Computed values

compound & symmetry & measured & method & cell volume per atom [Å³ per atom] \\
\hline
AlSbBr5 & P-1 & - & r2SCAN+D4 & 37.9 \\
hexagonal BaHAt & P-6m2, #187 & - & r2SCAN+rVV10 & 30.7 \\
tetragonal Li2Be(CN2)2 & I-42d, #122 & - & HSE & 12.3 \\
rhombohedral ordered Ga1.5Al0.5O3 & R3, #146 & - & r²SCAN & 9.3 \\
orthorhombic GeS & Pnma & volume 20.48 Å³/atom (diffraction) & r2SCAN+rVV10 & 21.1 \\
tetragonal ReO3 & I41/amd, #141 & ReO3 (Pm-3m): volume 13.02 Å³/atom (diffraction) & r²SCAN & 12.6 \\
Rb4Au2O & I4/mmm & - & r²SCAN & 37.5 \\
cubic BaLaTl2 & Fm-3m, #225 & - & GGA-PBE & 35.5 \\
orthorhombic Ni3Si7P10 & Pmm2, #25 & - & r²SCAN & 17.3 \\
trigonal NaPF6 & P312, #149 & NaPF6 (Fm-3m): volume 13.79 Å³/atom (diffraction) & r²SCAN & 12.3 \\
Li2Ca(SO4)2 & C2/c & - & r²SCAN & 11.9 \\
hexagonal Ti3C2N & P63/mmc, #194 & - & r²SCAN & 9.9 \\
rhombohedral LiCaLaIr3 & R3m, #160 & - & GGA-PBEsol & 17.8 \\
rhombohedral Os2Be7Si2B & R3m, #160 & - & r²SCAN & 9.0 \\
tetragonal BaMg4Si3 & P4/mmm, #123 & volume 22.90 Å³/atom (293 K, diffraction) & r²SCAN & 22.8 \\
rhombohedral Bi2GeSe4 & R-3m, #166 & - & r2SCAN+rVV10 & 27.0 \\
orthorhombic Cd3Po2Se & Imm2, #44 & - & r²SCAN & 35.0 \\
monoclinic BaTaNbO6 & P2, #3 & - & r²SCAN & 14.0 \\
orthorhombic Y2CuSi3 & Imm2, #44 & - & r²SCAN & 18.7 \\
orthorhombic Cs3Tl5 & Cmcm, #63 & - & r2SCAN+rVV10 & 44.9 \\
Li2LaI3 & R-3m & - & r2SCAN+rVV10 & 28.2 \\
rhombohedral NaCdIn2 & R-3m, #166 & - & r2SCAN+rVV10 & 23.9 \\
cubic RbTeO3 & Fm-3m, #225 & - & r²SCAN & 14.1 \\
Pb2SeBr2 & P-3m1 & - & r2SCAN+rVV10 & 32.6 \\